{"compound": "europium selenide EuSe2", "space_group": "I4/mcm, No. 140", "method": "vdW-DF-cx", "V/N [Å3/atom]": 24.7}
{"compound": "Pr-Pt compound PrPt2", "space_group": "Fd-3m, No. 227", "method": "revPBE", "V/N [Å3/atom]": 20.4, "observed": "volume = 19.09 Å³/atom (diffraction)"}
{"compound": "bcc Ta", "method": "r2SCAN+D3", "V/N [Å3/atom]": 17.8, "observed": "volume = 18.01 Å³/atom (diffraction)"}
{"compound": "BiTaO4", "space_group": "Pnna", "method": "r2SCAN+rVV10", "V/N [Å3/atom]": 13.7, "observed": "volume = 13.72 Å³/atom (diffraction)"}
{"compound": "KOH", "space_group": "P21/c, No. 14", "method": "LDA", "V/N [Å3/atom]": 12.2, "observed": "volume = 14.04 Å³/atom (diffraction)"}
{"compound": "C15 V2Zr", "space_group": "Fd-3m, No. 227", "method": "HSEsol", "V/N [Å3/atom]": 17.0, "observed": "volume = 17.23 Å³/atom (diffraction)"}
{"compound": "rhombohedral BiI3", "space_group": "R-3", "method": "revTPSS", "remark": "it relaxed far from the starting structure", "V/N [Å3/atom]": 56.7, "observed": "volume = 42.23 Å³/atom (diffraction)"}
{"compound": "LuNiC2", "space_group": "Amm2", "method": "vdW-DF3-opt2", "V/N [Å3/atom]": 11.4}